Formula  Symmetry  Case  Method  Remark  Result  expt.
Al3GaS6  R3  +2.25% uniaxial strain along [0001], other dimensions held  GGA-PBE  without LO-TO splitting  highest-frequency Γ mode without LO–TO splitting 367 cm-1  -
Al2SbF  P-6m2  lattice parameters set to Ga2SbF values  DFT-LDA  -  DOS near E_F (about ±0.2 eV) 0.544 states/eV per atom  -
Mg2MnRhNi4C2  I4/mmm  -  PET-OMat-S (machine-learned potential)  not the ground state; without LO-TO splitting  highest-frequency Γ mode without LO–TO splitting 777 cm-1  -
KSrHfBiO6  F-43m  +2.25% equibiaxial strain in (001)  HSE06@PBE  -  calculated minimum direct energy gap 2.966 eV  -
RuNiAl2  P4/mmm  -  RPBE  -  DOS near E_F (about ±0.2 eV) 0.360 states/eV per atom; Fermi velocity averaged over the Fermi surface 5.186 10⁵ m/s; Hill shear modulus 97.09 GPa; Hill-averaged Young's modulus 244.2 GPa; elastic stiffness constant C11 268.9 GPa; elastic stiffness constant C12 122.6 GPa  -
wurtzite MgS  P63mc  -  GGA-PBEsol  -  bulk elastic modulus 55 GPa  MgS (Fm-3m): bulk modulus = 78.9 GPa (powder, high-pressure equation of state)
Ni4GeSi3  Pm  +2.4% biaxial strain in the (001) plane  GGA-PBEsol  -  distance from nickel to the furthest atom in its first coordination sphere 2.841 Å; strain perpendicular to the (001) plane -2.657 %  -
Ga2S3  Imm2  under 6 GPa  DFT-LDA  without LO-TO splitting  highest-frequency Γ mode without LO–TO splitting 418 cm-1  Ga2S3 (Cc) at ambient pressure: highest zone-centre phonon = 407 cm⁻¹ (powder, Raman scattering)
CuAgCl2  P-4m2  -  MACE-MPA-0 (machine-learned potential)  -  lowest zone-centre optic mode frequency (negative when imaginary) 35.93 cm-1  -
Pb2ZrTiO6  R3m  -  LDA+U  -  calculated E_gap 2.8 eV  -
ZrSiO4  Pmc21  -  GGA-PBE  -  cell volume per atom 18 Å3/atom  ZrSiO4 (I41/amd): volume = 10.94 Å³/atom (diffraction)
Al2O3  R3m  -  PBE+D3  doubtful: it includes the strain energy of another functional's geometry  enthalpy of formation -3.0 eV atom⁻¹  Al2O3 (phase not stated): formation enthalpy = -400 kcal/mol (approximate value)